DFT results

| formula | space group | experiment | functional | average volume per atom [Å³ per atom] |
|---|---|---|---|---|
| zinc-blende Sn0.5Ge0.5 | - | - | SOGGA | 28 |
| SrAgAsO4 | Cmcm | - | r²SCAN+D4 | 15 |
| ilmenite-type LiNbO3 | R-3 | volume 11.26 Å³/atom (diffraction) | PET-OMat-S (machine-learned potential) | 12 |
| Se4SnZn2 | I-4, no. 82 | - | rVV10 | 26 |